Task: estimate the SevenNet-0 (machine-learned potential) result for potassium tantalum niobium oxide (K2TaNbO6) in #123.
Answer: shear modulus (Hill average) 106.8 GPa, Young's modulus (Hill average) 266.4 GPa, energy relative to the Pmm2 structure 2.74 meV/atom, Poisson's ratio (Hill average) 0.248, longitudinal speed of sound in a polycrystal 7.523 km/s and transverse speed of sound in a polycrystal 4.357 km/s

Q: What does r2SCAN meta-GGA give for strontium magnesium arsenide (SrMg2As2) in #164?
A: The volume is 25.0 Å³ per atom.

Task: estimate the PET-OMAD-S (machine-learned potential) result for MgZnO2 in R-3m.
Answer: energy relative to the Pmm2 structure 3.87 meV/atom

Task: estimate the DFT (PBE) result for TiSiO4 in C2221.
Answer: calculated smallest direct gap 3.806 eV

Q: What does r2SCAN meta-GGA give for B2 NiSi in Pm-3m?
A: The calculated band gap is 0.00 eV.
Experiment gives NiSi (Pnma) a band gap of 0 eV (metallic, no gap).

Task: estimate the MACE-MPA-0 (machine-learned potential) result for Ga2AlAsSb2 in P3m1.
Answer: bulk modulus 53 GPa

Q: What does DFT (PBEsol) give for intermetallic Li2RhGa in #216?
A: The density is 5.885 g/cm³, the mean distance to the nearest neighbour is 2.576 Å, the lattice constant a is 5.949 Å and the mean distance from the Rh site to its 8 nearest neighbours is 2.576 Å.
In experiments on it, a = 6.032 Å (diffraction).

Task: estimate the DFT (PBEsol) result for intermetallic PdCuSn2 in #164.
Answer: density 8.910 g/cm³, mean distance to the nearest neighbour 2.638 Å, lattice constant a 4.084 Å and mean distance from the Pd site to its 8 nearest neighbours 2.720 Å

Task: estimate the r2SCAN meta-GGA result for strontium niobium tungsten oxide (Sr2NbWO6) in #83 (pressurized to 8 GPa).
Answer: volume 12.4 Å³ per atom

Q: What does DFT-LDA give for cubic HfO2 in Fm-3m (remark: doubtful: it includes the strain energy of another functional's geometry)?
A: The energy relative to the P21/c structure is 58.97 meV/atom.

Task: estimate the MACE-MPA-0+D3(BJ) (machine-learned potential) result for magnesium cadmium zinc oxide (MgCdZnO3) in #4.
Answer: energy of formation -1.85 eV per atom

Task: estimate the MS2 result for intermetallic Mn5Sn3 in #193.
Answer: density of states within about 0.4 eV of the Fermi level 0.549 states/eV per atom, spin polarisation near the Fermi level -44.53 % and largest spin moment on one atom 3.577 μB

Q: What does PBEsol+D3 give for 2H-AuAlO2 in #194?
A: The energy of formation is -2.01 eV per atom.

Task: estimate the r2SCAN meta-GGA result for sodium tantalum niobium oxide (Na2TaNbO6) in #25 (pressurized to 6 GPa).
Answer: volume 12.0 Å³ per atom

Q: What does MACE-MPA-0 (machine-learned potential) give for cobalt nickel silicide (Co3NiSi8) in #166 ((0001) plane strained biaxially by -3%, remaining dimensions unchanged)?
A: The energy relative to the unstrained cell is 35.82 meV/atom and the mean in-plane stress, positive in tension is -15.40 GPa.

Task: estimate the r2SCAN meta-GGA result for mercuric telluride in #194.
Answer: energy relative to the P3221 structure 106.4 meV/atom and mean Fermi velocity 2.604 10⁵ m/s

Task: estimate the DFT (PBE) result for yttrium gallium indium nitride (Y2GaInN4) in #8.
Answer: volume 13.5 Å³ per atom

Q: What does PET-MAD-S 1.6 (machine-learned potential) give for GeSc2Se2Te2 in #160?
A: The shear modulus (Hill average) is 6.51 GPa, the Young's modulus (Hill average) is 17.72 GPa, the elastic constant C11 is 44.27 GPa, the elastic constant C12 is 26.38 GPa, the elastic constant C13 is 10.54 GPa and the elastic constant C33 is 24.07 GPa.

Q: What does PET-OMat-S (machine-learned potential) give for pyrite-type CdSe2 in #205 ((001) plane strained biaxially by +2%, remaining dimensions unchanged)?
A: The energy relative to the unstrained cell is 5.925 meV/atom and the mean in-plane stress, positive in tension is 1.735 GPa.

Task: estimate the DFT (PBEsol) result for Cs2NaCoF6 in R-3m (-0.5% biaxial strain in the (0001) plane).
Answer: strain normal to the (0001) plane 0.368 %

Q: What does DFT (PBE) give for intermetallic CoNi3Cu2Sn6 in #164?
A: The density of states within about 0.4 eV of the Fermi level is 0.513 states/eV per atom.

Task: estimate the r2SCAN+D3(BJ) result for IrTe2 in P-3m1 (+0.75% biaxial strain in the (11-20) plane).
Answer: density of states within about 0.2 eV of the Fermi level 0.551 states/eV per atom, mean Fermi velocity 5.835 10⁵ m/s, energy relative to the unstrained cell 0.610 meV/atom and mean in-plane stress, positive in tension 0.589 GPa

Q: What does DFT (PBE) give for niobium tantalum carbide (NbTaC2) in #123?
A: The lattice constant a is 3.170 Å, the lattice constant c is 4.464 Å, the density is 11.03 g/cm³ and the mean distance to the nearest neighbour is 2.232 Å.

Q: What does rev-vdW-DF2 give for PbSnSTe in Amm2?
A: The lattice constant a is 4.490 Å, the lattice constant b is 4.373 Å, the lattice constant c is 11.99 Å, the density is 6.848 g/cm³ and the mean distance to the nearest neighbour is 2.820 Å.

Task: estimate the DFT-LDA result for PdNi3SiGe3 in #6.
Answer: density of states within about 0.2 eV of the Fermi level 0.308 states/eV per atom

Task: estimate the DFT (PBE) result for Fe4Al13Si4 in F-43m.
Answer: energy of formation -0.22 eV per atom

Q: What does DFT (PBE) give for a nanosheet of vanadium(V) oxide (biaxially strained in plane by +0.75%) (remark: doubtful: the result may have an error that comes from the set-up or the analysis)?
A: The longest distance from V to its first shell of neighbours is 1.876 Å.

Q: What does r2SCAN meta-GGA give for LaYGa2O6 in I-42m (on the lattice of LaYAl2O6)?
A: The calculated smallest direct gap is 4.145 eV.

Task: estimate the DFT (PBE) result for intermetallic Tm2Pr3Ni2Cd4 in #55.
Answer: lattice constant a 7.950 Å, lattice constant b 18.64 Å and lattice constant c 3.617 Å

Q: What does DFT (PBEsol) give for InPS4 in #82?
A: The static permittivity is 9.6.

Task: estimate the DFT (PBEsol) result for magnesium titanium oxide (Mg2Ti3O8) in #186 (under uniaxial strain of +0.75% in the [0001] direction).
Answer: lattice constant a 5.895 Å, lattice constant c 9.425 Å, density 3.749 g/cm³, mean distance to the nearest neighbour 1.947 Å, shortest distance from Mg to its first shell of neighbours 1.958 Å and longest distance from Mg to its first shell of neighbours 2.113 Å

Task: estimate the DFT (PBE) result for wurtzite gallium(III) nitride in #186 (using the AlN cell parameters).
Answer: shear modulus (Hill average) 104.8 GPa, Young's modulus (Hill average) 277.1 GPa, elastic constant C11 410.4 GPa, elastic constant C12 202.3 GPa and elastic constant C13 167.1 GPa
When unstrained GaN (P63mc) is measured, the shear modulus is 118 GPa and the Young's modulus is 294 GPa. When unstrained GaN (wurtzite, P63mc) is measured, the C11 is 377 GPa (single crystal, 300 K, ultrasound resonance), the C12 is 145 GPa and the C13 is 106 GPa (single crystal, bulk).